Simulation summary

Compound	Symmetry	System	Functional	Result	measured
AlHgSc6C2	P4/mmm	(001)-plane biaxial strain: -2.25%, cell clamped out of plane	LDA (VWN)	density of states within about 0.2 eV of the Fermi level 0.696 states/eV per atom	-
FeO	Fm-3m	uniaxial strain ∥ [111]: +1.5%	PBE	density of states within about 0.2 eV of the Fermi level 0.655 states/eV per atom; mean Fermi velocity 2.970 10⁵ m/s; spin polarisation near the Fermi level -99.38 %; largest spin moment on one atom 3.736 μB; energy relative to the unstrained cell 0.705 meV/atom; uniaxial stress, positive in tension 1.389 GPa	FeO (Fm-3m): ordered moment = 4.03 μB (for Fe, for the composition Fe₀.₉₉O, at 8 K, by neutron diffraction, on a powder)